r²SCAN run on trigonal KGaAsH in #156 finished: heat of formation = -0.51 eV/atom
HSE run on monoclinic Si7PH7 in #6 finished: calculated lowest direct bandgap = 2.35 eV
r²SCAN run on tetragonal zirconium nickel phosphide (ZrNi2P2) in #139 finished: photon-energy span of the hyperbolic band = 0.00 eV, metric chroma (C*) = 3, perceptual lightness L* = 77, a* (+ red, − green) = 0.00, b* value = 3, lowest of the three principal plasma energies = 3.94 eV
an optimally tuned hybrid (PBE-based) run on monoclinic CsGe2Br5 in #8 finished: tuned fraction of short-range exact exchange = 42.2 %, Wannier spread Ω of the orbital used for tuning = 1.82 Å²
r²SCAN run on monoclinic mercury zinc chromium oxide (HgZnCr2O8) in #12 finished: volumetric mass density = 5.14 g/cm³, energy above the lowest-energy combination of other phases = -1 meV per atom, cohesive energy = 4.19 eV/atom
r²SCAN run on hexagonal Lu3Pd2CuAl3 intermetallic in #189 finished: heat of formation = -0.78 eV/atom
r²SCAN run on hexagonal WRh3 intermetallic in #194 finished: intrinsic resistivity at 300 K = 21.5 micro-ohm cm
r2SCAN+rVV10 run on TlCu2Se2 in I4/mmm finished: volumetric mass density = 7.86 g/cm³, energy above the lowest-energy combination of other phases = -49 meV per atom, cohesive energy = 3.52 eV/atom, density of states at the Fermi level = 0.43 per eV per atom
r2SCAN+rVV10 run on tetragonal tin fluoride (SnF2) in #129 finished: V/N = 15.3 Å3/atom; vs measured: SnF2 (P212121): volume 18.11 Å³/atom (diffraction)
GGA-PBEsol run on rhombohedral indium telluride (In3Te4) in #166 finished: maximum-to-minimum directional resistivity ratio = 2.13, ρel-ph (T = 300 K, lowest-resistivity direction) = 41.42 micro-ohm cm, ρ(300 K) for 8 nm × 8 nm wire = 74.8 micro-ohm cm, Drude scattering time τ at room temperature = 9.0 fs, PBEsol plasma energy = 3.29 eV, phonon contribution to the electrical resistivity at 77 K (Ziman formula) = 11.34 micro-ohm cm
r²SCAN run on rhombohedral lithium scandium copper arsenide (Li2ScCu2As2) in #166 finished: ρ(300 K) for 8 nm × 8 nm wire from r2SCAN = 72.1 micro-ohm cm
r²SCAN run on monoclinic Pb(SCN)2 in #15 finished: volumetric mass density = 4.04 g/cm³, energy above the lowest-energy combination of other phases = 250 meV per atom, cohesive energy = 4.74 eV/atom; vs measured: density 3.82 g/cm³ (298 K)
r²SCAN run on hexagonal Pa14Ni8Cu42Al intermetallic in #174 finished: V/N = 14.9 Å3/atom
r²SCAN run on Ti9In3H2 in R3m (remark: the magnetic order is undecided) finished: total magnetic moment per atom = 0.09 Bohr magnetons per atom
r2SCAN+rVV10 run on tetragonal lithium thallium antimonide (LiTlSb2) in #123 finished: heat of formation = -0.20 eV/atom
r2SCAN, of the electrons alone, at long wavelengths run on hexagonal sodium oxide (Na2O2) in #194 finished: refraction index = 1.571, Δn = 0.189